First-principles data

ordered Sn₀.₅Si₀.₅O₂ (space group P4̄2₁m), (001) biaxial strain, ε = -0.75% | PBE+D3 | CBM effective mass 0.27 m0
AlNbO4 (space group Pnc2), -1.5% biaxial strain in the (100) plane | HSE03 | calculated energy band gap 4.3 eV
ordered Zr₀.₇₅Hf₀.₂₅O₂ (space group P4̄m2), (001) biaxial strain, ε = +2.25% | DFT-PBEsol (remark: without LO-TO splitting) | top zone-centre optical mode 634 1/cm
TaNbP2 (space group Imm2), +1.5% shear strain between [010] and [100] | DFT-PBE | calculated energy band gap 0.0 eV
LaInO₃ (lanthanum indate) (space group R3̄c), -2% uniaxial strain parallel to [0001] | DFT-PBEsol | calculated energy band gap 3.0 eV
CdZn₃SSe₃ (space group R3m) | DFT (LDA) | hole effective mass (harmonic mean over directions) 0.240 m0 | VRH shear modulus G 26.51 GPa | Young's modulus (Voigt–Reuss–Hill average) 70.68 GPa | elastic stiffness c11 112.1 GPa | elastic stiffness c12 51.02 GPa
SrSn₃O₄ (space group Cm) | rev-vdW-DF2 | ΔEf -1.7 eV atom⁻¹
Ga4N3As (space group P3m1), +3% uniaxial strain along [1-100], other dimensions held | GFN1-xTB (tight binding) | strain energy 5.340 meV per atom | applied uniaxial stress (σ > 0 for tension) 3.566 GPa
Ga3PAs2 (space group Imm2) | revPBE | hole effective mass (harmonic mean over directions) 0.140 m0
ordered Ga₀.₆Al₀.₄Sb (space group R3m), -1.5% uniaxial strain parallel to [112̄0] | DFT-PBE | strain energy 1.700 meV per atom | applied uniaxial stress (σ > 0 for tension) -1.178 GPa
NbSi₂C₂Sn (space group Imm2), under 3 GPa pressure | DFT-r2SCAN | DOS near EF (about ±0.2 eV) 0.420 states/eV per atom
Sn₂Si₂CGe₃ (space group Amm2), +0.5% uniaxial strain parallel to [010] | SevenNet-l3i5 (machine-learned potential) (remark: doubtful: it relaxed to a cell whose proportions differ from the given one's by over 8%) | mean atomic volume 22 Å³ per atom
Ba₃N (space group P6₃/mcm), +1% uniaxial strain parallel to [0001] | r²SCAN+D4 | DOS near EF (about ±0.2 eV) 0.706 states/eV per atom
HfRhGe (space group P6̄2m), (0001) biaxial strain, ε = +0.75% | PET-OMAD-S (machine-learned potential) | strain energy 1.213 meV per atom | avg. in-plane stress (+ = tension) 1.666 GPa
Pd8GeSi3 (space group Pm) | PET-OMat-S (machine-learned potential) | ΔEf -0.7 eV atom⁻¹
Bi₂FeAlO₆ (space group R3), (0001) biaxial strain, ε = +2% | PBE+U (remark: not the ground state) | net magnetization 0.5 Bohr magnetons per atom
hexagonal close-packed osmium, -1% uniaxial strain parallel to [112̄0] | DFT (LDA) | DOS near EF (about ±0.2 eV) 0.566 states/eV per atom | ⟨vF⟩ 8.125 10⁵ m/s | strain energy 3.216 meV per atom | applied uniaxial stress (σ > 0 for tension) -7.235 GPa
Nb5C2N3 (space group R-3m), +1% biaxial strain in the (10-10) plane | DFT-PBE | mean atomic volume 11 Å³ per atom
ordered RuGe₀.₅Si₀.₅ (space group P2₁) | HSE06@PBE (remark: doubtful: the step to a band edge, which was taken from another method's bands, may not hold here) | calculated lowest direct bandgap 0.348 eV; vs experiment: RuGe0.5Si0.5 (alloy, P213): band gap = 0.2 eV (electrical transport)
SrYMg₄ (space group P6₃mc), using the SrCaMg₄ cell parameters | DFT-PBEsol | nearest-neighbor distance averaged over all atoms 3.271 Å | ⟨d⟩ from the Y site to its 16 NNs 3.712 Å
YGaN₂ (space group P3m1), (0001) biaxial strain, ε = -2.4% | DFT-PBEsol | a-axis length 3.435 Å | c 5.593 Å | density ρ 5.421 g/cm3 | nearest-neighbor distance averaged over all atoms 2.010 Å | smallest first-neighbour distance of yttrium 2.145 Å | longest Y–neighbour distance in the first coordination sphere 2.306 Å
Pb₂ZrTiO₆ (PZT 50/50) (space group Pmm2), (010) biaxial strain, ε = +0.5% | DFT (LDA) | mean atomic volume 13 Å³ per atom
ordered GaP₀.₅As₀.₅ (space group R3m) | PET-OMat-S+D3(BJ) (machine-learned potential) | mean atomic volume 22 Å³ per atom
CaFeSi2O6 (space group C2/c), -2.25% uniaxial strain along [001], other dimensions held | PBEsol+U | net magnetization 0.4 Bohr magnetons per atom
Cs₂PbSnBr₆ (space group Fm3̄m) | revTPSS | hole effective mass (harmonic mean over directions) 0.112 m0
NbWSe₄ (space group P6̄m2), (0001) biaxial strain, ε = +1.2% | rev-vdW-DF2 | DOS near EF (about ±0.2 eV) 0.481 states/eV per atom | strain energy 3.764 meV per atom | avg. in-plane stress (+ = tension) 2.296 GPa
Ge₃Sb₄ (space group P6₃/m) | DFT-PBE | mean atomic volume 35 Å³ per atom
KCuH₃ (space group I4/mcm), +2.4% axial strain along [110] at fixed cross-section | DFT-HSE06 | calculated energy band gap 0.0 eV
SnSi7C8 (space group Cm), +1.5% shear strain between [001] and [010] | DFT-r2SCAN | hole effective mass (harmonic mean over directions) 0.684 m0 | strain energy 1.389 meV per atom | τ_shear 2.706 GPa
YAlN2 (space group I41/amd), on the lattice of YScN2 | DFT-PBEsol | nearest-neighbor distance averaged over all atoms 2.168 Å | ⟨d⟩ from the Al site to its 6 NNs 2.272 Å
Ni3Si (space group Pm-3m) | DFT-PBE (remark: without LO-TO splitting) | top zone-centre optical mode 319 1/cm
ordered Ge₀.₇₅Si₀.₂₅O₂ (space group C2/m), -1.6% uniaxial strain parallel to [001] | DFT-PBEsol | hole effective mass (harmonic mean over directions) 1.328 m0 | strain energy 1.583 meV per atom | applied uniaxial stress (σ > 0 for tension) -3.292 GPa